DFT-PBEsol run on ordered Sn0.125Ge0.4375Si0.4375 [Pm, No. 6], Sb incorporated on the Sn sublattice (next to 3 Ge and 1 Si), 1/4 substitution finished: computed HOMO-LUMO gap = 0.000 eV
DFT-HSE06 run on MoTaN [Cm, No. 8], (010)-oriented surface, 5.9 Å thick film finished: computed bandgap energy = 0.00 eV
r2SCAN+rVV10 run on Ta2ZrC3 [I4/mmm, No. 139], (001)-oriented surface, 20.3 Å thick film finished: vacuum work function = 3.70 eV
SevenNet-0 (machine-learned potential) run on Zr2Hf3C2N3 [I4mm, No. 107], (110)-oriented surface, 4.6 Å thick film finished: surface energy σ = 1.33 J m⁻²
DFT-r2SCAN run on HgCdMg2Te4 [I-4, No. 82], neutral Mg monovacancy (site 2 of 2), 32 atoms per supercell finished: mean radial shift ⟨Δr⟩ of the defect's first neighbours (negative if inward) = -0.179 angstrom, largest host-atom relaxation distance = 0.183 angstrom
LAK run on beta-InSe [P6_3/mmc, No. 194] finished: computed width of the largest electronic gap close to EF = 1.250 eV, computed HOMO-LUMO gap = 1.250 eV [experiment: band gap 1.34 eV (single crystal, 17 K, optical absorption edge)]
DFT-r2SCAN run on InBi2S4I [C2/m, No. 12] finished: orientationally averaged effective hole mass (harmonic average) = 0.786 m_e
DSH run on LaKO2 [P6_3/mmc, No. 194], neutral K monovacancy, 32 atoms per supercell (remark: doubtful: the k-mesh, or the interpolation on it, may be too coarse) finished: computed width of the largest electronic gap close to EF = 5.383 eV